* Sr₁₆Ge₇O₂₈(CO₄) [P1, triclinic]: r2SCANh ΔE_f -2.71 eV/atom
* Sr₂PtZn [R3m, rhombohedral]: rev-vdW-DF2 ΔE_f -0.61 eV/atom
* Nb3Cu2 [I4/mmm]: r2SCAN meta-GGA ΔE_f 0.04 eV/atom
* ThP [Fm-3m]: DFT (PBEsol) ΔE_f -1.56 eV/atom; vs lab value: formation enthalpy -361.3 kJ/mol, or -1.872 eV/atom (298 K, relative to white phosphorus)
* Nb₂SiC [P6₃/mmc, hexagonal]: r2SCAN meta-GGA ΔE_f -0.61 eV/atom
* LaZn₁₁ [I4₁/amd, tetragonal]: revTPSS ΔE_f -0.24 eV/atom; vs lab value: formation enthalpy -257 kJ/mol (give or take 0.024, at 298 K, by solution calorimetry in tin)
* LaPO [Cmcm, orthorhombic]: r2SCAN meta-GGA ΔE_f -2.54 eV/atom
* Sr8RhPa3F44 [P1]: r2SCAN meta-GGA ΔE_f -3.26 eV/atom
* KAu₃In₄ [P4/mmm, tetragonal]: r2SCAN meta-GGA ΔE_f -0.33 eV/atom
* Cd2TeBr3 [P21/c]: r2SCAN+D4 ΔE_f -0.83 eV/atom
* ZrTaN₂ [P4/mmm, tetragonal]: DFT-LDA ΔE_f -1.69 eV/atom
* Cd₂NiTeO₆ [P2₁/c, monoclinic]: r2SCAN+rVV10 ΔE_f -1.34 eV/atom
* Mg₈Zn₇Si₁₇As₃₂ [I4̄, tetragonal], spin-paired calculation: r2SCANh ΔE_f -0.31 eV/atom
* Y₃SiN₂ [P6₃/mmc, hexagonal]: DFT-LDA ΔE_f -1.55 eV/atom
* Zr₆Nb₆C₁₁ [C2/m, monoclinic]: r2SCAN meta-GGA ΔE_f -0.85 eV/atom
* Zn₄O(AsO₄)₂ [P2₁/c, monoclinic]: r2SCAN meta-GGA ΔE_f -1.54 eV/atom
* AcGe₂ [I4₁/amd, tetragonal]: r2SCAN meta-GGA ΔE_f -0.71 eV/atom
* HfMnAs [Pnma]: r2SCAN+rVV10 ΔE_f -0.80 eV/atom
* Zn₂Ta₂O₇ [C2/m, monoclinic]: HSE06 hybrid DFT ΔE_f -2.37 eV/atom
* luzonite Ga₃AlAs₄: r2SCAN+rVV10 ΔE_f -0.48 eV/atom
* Ta₅Rh [C2/m, monoclinic]: r2SCAN meta-GGA ΔE_f -0.25 eV/atom
* Zr₂TcRu [Fm3̄m, cubic]: r2SCAN meta-GGA ΔE_f -0.59 eV/atom
* ReBe4Cd3Sn8P16 [I-4]: r2SCAN meta-GGA ΔE_f -0.15 eV/atom
* In₈GeSi₇O₂₈ [Cm, monoclinic]: B3LYP ΔE_f -2.34 eV/atom
* Hf3Ge2 [P4/mbm]: DFT (PBEsol) ΔE_f -0.77 eV/atom
* Y₄P₃S [I4/mmm, tetragonal]: r2SCAN meta-GGA ΔE_f -2.04 eV/atom
* Ru2CrGe [Fm-3m]: r2SCAN meta-GGA ΔE_f -0.30 eV/atom
* La₁₀MgTi₇O₃₀ [P3, trigonal]: r2SCAN+rVV10 ΔE_f -3.69 eV/atom
* In₃PTe₃ [Cm, monoclinic]: r2SCAN meta-GGA ΔE_f -0.41 eV/atom
* CdAl₂GeN₄ [I4̄2m, tetragonal]: r2SCAN meta-GGA ΔE_f -0.81 eV/atom
* Zn₁₁ZrMo₁₂O₄₈ [C2, monoclinic]: r2SCANh ΔE_f -2.03 eV/atom
* Ti₂SiC MAX phase: DFT (PBEsol) ΔE_f -0.88 eV/atom